Calculated properties

Formula	Symmetry	Case	Method	Remark	Highest optical phonon frequency at Γ [cm-1]	lab value
PdInAl	F4̄3m, cubic	-	DFT (PBE)	without LO-TO splitting	200	-
zirconium nitride	P6₃/mmc, hexagonal	-	PET-OMAD-S (machine-learned potential)	without LO-TO splitting	630	-
Cu2BrI	R3m	-	GFN1-xTB (tight binding)	without LO-TO splitting	192	-
HfZrN₂	P4/mmm, tetragonal	-	SevenNet-0 (machine-learned potential)	without LO-TO splitting	370	-
Mn₃Ni₃Sn₂	Pm, monoclinic	-	MACE-MPA-0 (machine-learned potential)	without LO-TO splitting	235	-
BaSrZr₂O₆	Fm3̄m, cubic	fixed BaCaZr₂O₆ cell	MACE-MPA-0+D3(BJ) (machine-learned potential)	without LO-TO splitting	818	-
nickel oxide	P4₂/mmc, tetragonal	+2% strain applied along the [100] axis	DFT (PBE)	without LO-TO splitting	645	unstrained NiO (R-3m): highest zone-centre phonon = 398.6 cm⁻¹ (295 K, infrared reflectivity)
magnesium silicon arsenide	R3̄m, rhombohedral	under biaxial strain of +2% in the (0001) plane	DFT (PBE)	without LO-TO splitting	265	-
CuO	F-43m	-	DFT (PBEsol)	without LO-TO splitting	329	CuO (monoclinic (tenorite), C2/c): highest zone-centre phonon = 625 cm⁻¹ (powder, 300 K, Raman spectroscopy)
Sc₃AlN₄	P4̄3m, cubic	+1.5% strain along [110], no Poisson relaxation	r2SCAN meta-GGA	without LO-TO splitting	629	-
rutile SnO2	P42/mnm	+2% biaxial strain in the (001) plane	SevenNet-l3i5 (machine-learned potential)	without LO-TO splitting	691	unstrained SnO2 (rutile, P42/mnm): highest zone-centre phonon = 776 cm⁻¹ (B2g Raman)
Ti₄FeIr₂Ni	R3̄m, rhombohedral	-	MACE-MPA-0 (machine-learned potential)	without LO-TO splitting	260	-
Zr₃CN₂	P3̄m1, trigonal	-	SevenNet-0 (machine-learned potential)	without LO-TO splitting	530	-
LaPtSb	F4̄3m, cubic	fixed HoPtSb cell	PET-OMat-S (machine-learned potential)	without LO-TO splitting	181	-
GeSi₃	Imm2, orthorhombic	under biaxial strain of +1.5% in the (010) plane	DFT (PBE)	without LO-TO splitting	481	Si0.75Ge0.25 (diamond-type random alloy, Fd-3m): highest zone-centre phonon = 502 cm⁻¹ (film, 300 K, Raman scattering)
Nb3Ta3PtAl	R3	-	SevenNet-l3i5 (machine-learned potential)	without LO-TO splitting	291	-
Ge7Si	Amm2	+2.25% shear strain between [001] and [100]	PET-OMAD-S (machine-learned potential)	without LO-TO splitting	378	-
delta′-niobium nitride	P6₃/mmc, hexagonal	+2.4% strain applied along the [0001] axis	PET-MAD-S 1.6 (machine-learned potential)	without LO-TO splitting	602	-
D019 YAl3	P63/mmc	-2.4% biaxial strain in the (0001) plane	PET-OMAD-S (machine-learned potential)	without LO-TO splitting	306	-
calcite-type scandium borate	R3̄c, rhombohedral	-	r2SCAN meta-GGA	without LO-TO splitting	1235	-
MoN	F-43m	-	SevenNet-l3i5 (machine-learned potential)	without LO-TO splitting	390	-
Sn₅S₂Se₂Te	R3̄m, rhombohedral	-	PET-OMat-S (machine-learned potential)	without LO-TO splitting	209	-
molybdenum disulfide	-	2D form, uniaxial strain of -1.6% in the sheet plane, transverse to the shortest primitive vector	REBO (force field)	without LO-TO splitting	504	-
MgCoO2	R-3m	-	DFT (PBEsol)	without LO-TO splitting	550	-
MnPtNi₂	Cmmm, orthorhombic	-	PET-OMat-S (machine-learned potential)	not the ground state; without LO-TO splitting	263	-
anatase titanium dioxide	-	-2.4% strain applied along the [001] axis	Buckingham (force field)	without LO-TO splitting	818	unstrained TiO2 (anatase, I41/amd): highest zone-centre phonon = 639 cm⁻¹ (powder, Raman)
lead zirconate	Amm2, orthorhombic	+1.5% strain along [010], no Poisson relaxation	PET-OMat-S (machine-learned potential)	without LO-TO splitting	514	-
In₃P₂As	Pmm2, orthorhombic	-	GFN1-xTB (tight binding)	without LO-TO splitting	345	-
MoSTe	-	2D form, -2% in-plane biaxial strain	Stillinger-Weber (force field)	without LO-TO splitting	487	-
WNiAl₂	Fm3̄m, cubic	-	r2SCAN meta-GGA	without LO-TO splitting	317	-
ScTiCN	R3m, rhombohedral	-	PET-MAD-S 1.6 (machine-learned potential)	without LO-TO splitting	704	-
B20 cobalt monosilicide	-	-	DFT (PBEsol)	without LO-TO splitting	441	highest zone-centre phonon = 420 cm⁻¹ (single crystal, infrared reflectivity)